First-principles data

BaAg2GeS4 [No. 121] | hybrid DFT (HSE06) | computed bandgap energy 1.65 eV; vs experiment: optical gap = 2.02 eV (at room temperature, by diffuse reflectance, on a polycrystalline sample)
Ca3MgSe4 [No. 123] | DFT (r2SCAN) | compression modulus 54 GPa
Pd2InAl [Fm-3m] | DFT (r2SCAN) | ρ 9.27 g/cc | energy above the lowest-energy combination of other phases 82 meV per atom | cohesive energy Ec 4.22 eV per atom | DOS(EF) 0.30 per eV per atom
ZnO [No. 216] | DFT (r2SCAN) | BTE-calculated LTC along the a axis at 300 K using r2SCAN 52.96 W m-1 K-1 | phonon thermal conductivity along b at 300 K from r²SCAN Boltzmann transport calculations 52.96 W m-1 K-1 | c-axis lattice thermal conductivity at 300 K from the Boltzmann transport equation with r2SCAN 52.96 W m-1 K-1 | Λ50 at 300 K (phonon BTE, r2SCAN) 122.7 nm | κL (avg., isotopically pure, 300 K, r2SCAN-BTE) 59.49 W m-1 K-1 | r2SCAN BTE 4ph share of heat-carrying phonon scattering at T = 300 K 14.0 %; vs experiment: ZnO (P63mc): thermal conductivity = 54 W/(m K) (single crystal, along c, 300 K); ZnO (wurtzite, P63mc): thermal conductivity = 60 W/(m K) (in the basal plane)
(012) CaMgF4 surface [No. 14] | DFT (r2SCAN) | surface energy σ 0.65 J m⁻²
Ca3Mg2In [No. 164] | DFT (r2SCAN) | ρ 2.64 g/cc | energy above the lowest-energy combination of other phases 31 meV per atom | cohesive energy Ec 2.29 eV per atom | DOS(EF) 0.58 per eV per atom
Te2Se [No. 186] | rev-vdW-DF2 | ρ 6.17 g/cc | energy above the lowest-energy combination of other phases 45 meV per atom
Cs2Mg3SnP4 [Cm] | DFT (r2SCAN) | lattice thermal conductivity along the most conductive direction at 300 K (BTE, r2SCAN) 3.46 W m-1 K-1
SrMo3O10 [P21/c] | r2SCANh | ΔHf -2.30 eV per atom
CaPd5 [No. 191] | r2SCAN with the coupling to phonons | r2SCAN electronic specific heat coefficient γ, including any spin-orbit correction 17.67 mJ/(mol K²)
Ba2CuS3 [No. 63] | DFT (r2SCAN) | volume 27.8 A^3/atom
GdHI2 [P63/mmc] | HSE06 with spin-orbit coupling where it matters, at 300 K (remark: without spin-orbit coupling) | electron density-of-states effective mass (HSE06) 3.50 m_0